Within LDA, beta-mercury sulfide is found to have a cell volume per atom of 25 Å³ per atom. In experiments on it, the volume is 25.05 Å³/atom (diffraction). Within rVV10, 2H-NbS2 [P63/mmc] (+1.2% biaxial strain in the (0001) plane) is found to have a cell volume per atom of 20 Å³ per atom. Within PET-OMAD-S (machine-learned potential), Cs2AgRhCl6 [P-3m1] (-1% biaxial strain in the (10-10) plane) is found to have a cell volume per atom of 28 Å³ per atom. Cu3Sn [I4/mmm] was studied in PBEsol, where its cell volume per atom equals 14 Å³ per atom. When Cu3Sn (Cmcm) is measured, the volume is 14.29 Å³/atom (293 K, diffraction). Within HSE06, Hf2Si [I4/mcm] (-1.2% biaxial strain in the (001) plane) is found to have a cell volume per atom of 18 Å³ per atom. Within PET-OMat-S+D3(BJ) (machine-learned potential), K2CdCl2Br2 [I4/mmm] is found to have a cell volume per atom of 32 Å³ per atom. Ta4NiIr7 [C2/m, no. 12] (+2% biaxial strain in the (001) plane) was studied in HSE06, where its cell volume per atom equals 15 Å³ per atom. Within HSE12, ZrGe (zirconium monogermanide) [Cmcm, no. 63] (+3% biaxial strain in the (001) plane) is found to have a cell volume per atom of 19 Å³ per atom.